First-principles data

crystal	symmetry	system	theory	remark	result	observed
Zr₂NbN₃ (zirconium niobium nitride)	P3̄m1	-	PBEsol	-	ΔEf -1.68 eV atom⁻¹	-
InS (indium sulfide)	P6̄m2	-	rev-vdW-DF2	-	V/N 26.6 Å³/atom	InS (Pnnm): volume = 23.29 Å³/atom (diffraction)
Ba-Rh-Al compound BaRhAl₄	Pmma	(001) slab	r2SCAN	-	surface energy per unit area 0.69 J/m^2	-
Li₂O₉Si₄	Ccc2	-	HSE06	-	calculated direct band gap 7.40 eV	-
La₂C (lanthanum carbide)	R3̄m	-	r2SCAN+rVV10	-	ΔEf -0.22 eV atom⁻¹	-
MgHg₃S₄ (magnesium mercury sulfide)	P4̄3m	-	r2SCAN+rVV10	-	hydrogenic donor ionization energy ED 5.5 meV; orbit radius of a donor electron in the hydrogenic model 78.6 Å; effective static dielectric constant seen by a point charge 16.7	-
GaAl12	R-3m	-	r2SCAN	-	density ρ 3.14 g/cm3; decomposition energy (negative if stable) 15 meV atom⁻¹; cohesive energy per atom 3.52 eV atom⁻¹; D(EF) 0.36 per eV per atom	-
CdZn3O4	Cmcm	-	HSE06	-	calculated band gap 1.99 eV	CdZn3O4 (alloy, P63mc): band gap = 2.46 eV (film, near-band-edge luminescence)
Co₂₁PdAl₁₇Te₂ (cobalt palladium aluminum telluride)	R3m	-	r2SCAN	the magnetic order is undecided	magnetic moment 0.26 Bohr magnetons per atom	-
PtAlSi (platinum aluminum silicide)	F4̄3m	(111) slab	r2SCAN	-	surface energy per unit area 1.29 J/m^2	-
AgMg₂ScS₄ (silver magnesium scandium sulfide)	Cmmm	-	r2SCAN	-	ΔEf -1.52 eV atom⁻¹	-
BeRe₃N₆ (beryllium rhenium nitride)	Cmc2₁	(025) slab	r2SCAN	-	surface energy per unit area 1.47 J/m^2	-